crystal, symmetry, system, method, remark, result, observed
ordered KBr0.5I0.5, "P4/mmm, no. 123", -, RPBE, doubtful, orientationally averaged effective hole mass (harmonic average) 1.105 m0, -
Mg2SO4, "P2/c, no. 13", -, PBEsol, -, orientationally averaged effective hole mass (harmonic average) 0.557 m0, -
LaLuO3, P3m1, -, PBEsol, -, orientationally averaged effective hole mass (harmonic average) 1.148 m0; Hill-averaged shear modulus G_H 32.21 GPa; Hill-averaged Young's modulus 89.54 GPa; single-crystal elastic constant C11 224.8 GPa; single-crystal elastic constant C12 153.2 GPa, -
α-SnCN2H5I3, "Amm2, no. 38", -, r²SCAN, -, orientationally averaged effective hole mass (harmonic average) 0.115 m0, -
BaCaSn2O6, "P4/mmm, no. 123", -, PBEsol, doubtful, orientationally averaged effective hole mass (harmonic average) 1.020 m0, -
Sc5In2GaN8, Cm, +1.5% uniaxial strain along [100], PBEsol, -, "orientationally averaged effective hole mass (harmonic average) 0.724 m0; energy relative to the unstrained structure 2.705 meV/atom; σ (uniaxial, tension positive) 5.298 GPa", -
cubic double perovskite Sr2AlSbO6, -, uniaxial [110] strain of +2.25%, LAK, -, "orientationally averaged effective hole mass (harmonic average) 1.011 m0; energy relative to the unstrained structure 5.129 meV/atom; σ (uniaxial, tension positive) 6.342 GPa", -
In2SiGeO7, "Cm, no. 8", uniaxial [001] strain of +0.8%, PBE, doubtful, orientationally averaged effective hole mass (harmonic average) 2.447 m0, -
InCrO3, Pna21, -, PW91, -, orientationally averaged effective hole mass (harmonic average) 2.317 m0; maximum site-projected spin moment 2.764 μ_B, "InCrO3 (Pnma): ordered moment = 2.5 μB (for Cr, 1.5 K, neutron powder diffraction)"
ordered Hf0.75Zr0.25Se2, "C2/m, no. 12", -, PBE, -, orientationally averaged effective hole mass (harmonic average) 0.513 m0, -
Li2TaNbO6, "P4/m, no. 83", -, MS2, doubtful, orientationally averaged effective hole mass (harmonic average) 1.760 m0, -
ZrO2, P42/nmc, -, PBE, doubtful, orientationally averaged effective hole mass (harmonic average) 1.595 m0, -
InAuS3, Cc, "+1.5% biaxial strain in the (001) plane, other dimensions held", PBEsol, doubtful, orientationally averaged effective hole mass (harmonic average) 1.486 m0, -
ordered SnS0.75Se1.25, "Cm, no. 8", -, PBEsol+D3, -, orientationally averaged effective hole mass (harmonic average) 0.802 m0, -
WMo2S6, P3m1, +1% uniaxial strain along [11-20], PBEsol, -, orientationally averaged effective hole mass (harmonic average) 0.639 m0, -
ordered Hf0.5Zr0.5O2, "Pc, no. 7", -2.4% (001) biaxial strain, PBEsol, -, orientationally averaged effective hole mass (harmonic average) 1.205 m0; energy relative to the unstrained structure 16.60 meV/atom; average in-plane stress (tensile positive) -9.455 GPa, -
CoCl2, "P-3m1, no. 164", fixed CoBr2 cell, rVV10, doubtful, orientationally averaged effective hole mass (harmonic average) 6.742 m0, -
Li5TaS5, "C2/m, no. 12", -, PBE, doubtful, orientationally averaged effective hole mass (harmonic average) 0.764 m0, -
ordered Si0.25Ge0.75O2, "C2, no. 5", uniaxial [010] strain of +2%, PBE, -, orientationally averaged effective hole mass (harmonic average) 2.679 m0, -
ordered Sn0.25Ge0.75Se2, "P-4, no. 81", -, WC, -, orientationally averaged effective hole mass (harmonic average) 0.374 m0, -
ordered Bi2Se1.5Te1.5, "P2/m, no. 10", -, r2SCAN+D3(BJ), -, orientationally averaged effective hole mass (harmonic average) 0.102 m0, -
gamma-Si3N4, Fd-3m, -, LDA, doubtful, orientationally averaged effective hole mass (harmonic average) 0.785 m0, -
MgZnSc4O8, "F-43m, no. 216", uniaxial [001] strain of -1.2%, r²SCAN, -, "orientationally averaged effective hole mass (harmonic average) 1.429 m0; energy relative to the unstrained structure 0.909 meV/atom; σ (uniaxial, tension positive) -1.888 GPa", -
AlB3As4, "P-43m, no. 215", "-4.5% (001) biaxial strain, out-of-plane dimension fixed", rSCAN, -, orientationally averaged effective hole mass (harmonic average) 0.229 m0, -